First-principles data

CoWP (Pnma), (001) surface, 6.7 Å film / revPBE / DOS within ~0.2 eV of EF: 0.697 states/eV per atom
Cs2GeCS (P-6m2), (11-20) surface, 5.3 Å film / PBE+D3(BJ) (remark: doubtful) / DOS within ~0.2 eV of EF: 1.047 states/eV per atom
Mo2As2O (R-3m), (0001) surface, 12.6 Å film / r2SCAN / DOS within ~0.2 eV of EF: 0.836 states/eV per atom
chromium mononitride (P6̄m2, #187), (112̄0) surface, slab thickness = 7.9 Å / PBE (remark: doubtful) / DOS within ~0.2 eV of EF: 0.999 states/eV per atom
LiMg₂ (P6₃/mmc, #194), (0001) surface, slab thickness = 22.7 Å / PBE / DOS within ~0.2 eV of EF: 0.449 states/eV per atom
ZrSnSe₄ (P2/m, #10) / PBE+D3(BJ) / DOS within ~0.2 eV of EF: 0.237 states/eV per atom
Pt₂SSeTe₂ (P3m1, #156), (112̄0) surface, slab thickness = 7.8 Å / PBEsol / DOS within ~0.2 eV of EF: 0.597 states/eV per atom
diplatinum silicide (P6̄2m, #189), (101̄0) surface, slab thickness = 22.5 Å / r2SCAN+rVV10 / DOS within ~0.2 eV of EF: 0.214 states/eV per atom
copper, (111) surface, slab thickness = 8.3 Å / PBEsol / DOS within ~0.2 eV of EF: 0.331 states/eV per atom
NiGe, (010) film, about 10 Å thick, with Pt for the outermost Ni / PBE / DOS within ~0.2 eV of EF: 0.354 states/eV per atom
Zr3RuW2Si3 (Amm2), (010) surface, 12.2 Å film / PBE / DOS within ~0.2 eV of EF: 0.770 states/eV per atom
Pt₃Ni₄ (C2/m, #12), (100) surface, slab thickness = 16.0 Å / r2SCAN / DOS within ~0.2 eV of EF: 0.798 states/eV per atom / degree of spin polarisation around EF: -52.86 % / max. atomic spin moment ms: 1.012 μ_B
Ni₃Sn₂Sb₂ (C2/m, #12) / r2SCAN / DOS within ~0.2 eV of EF: 0.370 states/eV per atom
C54 TiSi2 (Fddd), (001) surface, 8.5 Å film / PBEsol / DOS within ~0.2 eV of EF: 0.735 states/eV per atom
MnFe3 (Cmmm) / LDA / DOS within ~0.2 eV of EF: 1.209 states/eV per atom / mean Fermi velocity ⟨vF⟩: 2.879 10⁵ m/s / degree of spin polarisation around EF: 37.07 % / max. atomic spin moment ms: 2.094 μ_B
B1 lutetium monoselenide, (110) surface, slab thickness = 5.9 Å / PBE / DOS within ~0.2 eV of EF: 0.606 states/eV per atom
Ti2Ga (P63/mmc) / PBE / DOS within ~0.2 eV of EF: 1.191 states/eV per atom
1T-TaS2 (P-3m1), sheet, 1 layer / LDA+SOC / DOS within ~0.2 eV of EF: 0.521 states/eV per atom
HfWO4 (P-1), (100) surface, 15.0 Å film / LDA / DOS within ~0.2 eV of EF: 0.329 states/eV per atom
LiPt (P6̄m2, #187), (112̄0) surface, slab thickness = 6.9 Å / LDA (remark: doubtful) / DOS within ~0.2 eV of EF: 0.482 states/eV per atom
Ba₂IrO₄ (I4/mmm, #139), (001) surface, slab thickness = 6.5 Å / optB88-vdW / DOS within ~0.2 eV of EF: 0.474 states/eV per atom
TaNbAsP (Imm2, #44) / PBEsol / DOS within ~0.2 eV of EF: 0.177 states/eV per atom
C38-type manganese aluminum germanide, (001) surface, slab thickness = 17.5 Å / PBE / DOS within ~0.2 eV of EF: 0.463 states/eV per atom / degree of spin polarisation around EF: 0.38 % / max. atomic spin moment ms: 2.101 μ_B
FeNiSe₂ (P3̄m1, #164) / r2SCAN / DOS within ~0.2 eV of EF: 0.991 states/eV per atom / mean Fermi velocity ⟨vF⟩: 2.583 10⁵ m/s
Ni (Fm-3m), (001) surface, 3.5 Å film / PBE / DOS within ~0.2 eV of EF: 1.748 states/eV per atom / degree of spin polarisation around EF: -78.53 % / max. atomic spin moment ms: 0.726 μ_B
L10 NiFe (P4/mmm, #123) / LDA / DOS within ~0.2 eV of EF: 0.659 states/eV per atom / mean Fermi velocity ⟨vF⟩: 4.346 10⁵ m/s / degree of spin polarisation around EF: -43.23 % / max. atomic spin moment ms: 2.574 μ_B [expt.: NiFe (alloy, Fm-3m): ordered moment = 2.6 μB (for Fe, neutron diffuse scattering)]
La₂HgPbSi₂ (Imm2, #44), (010) surface, slab thickness = 4.6 Å / LDA / DOS within ~0.2 eV of EF: 0.523 states/eV per atom
Pd3CuSn4 (P-3m1), (10-10) surface, 10.7 Å film / PBEsol / DOS within ~0.2 eV of EF: 0.410 states/eV per atom
HfMnGe (P-62m) / PBEsol / DOS within ~0.2 eV of EF: 0.865 states/eV per atom / degree of spin polarisation around EF: -16.37 % / max. atomic spin moment ms: 2.226 μ_B
HfZr₅N₆ (C2/m, #12), (010) surface, slab thickness = 4.8 Å / r2SCAN / DOS within ~0.2 eV of EF: 0.638 states/eV per atom
Janus PtSSe (P3m1, #156) / WC (remark: doubtful) / DOS within ~0.2 eV of EF: 0.160 states/eV per atom
orthorhombic platinum silicide, (010) surface, slab thickness = 5.5 Å / PBE / DOS within ~0.2 eV of EF: 0.406 states/eV per atom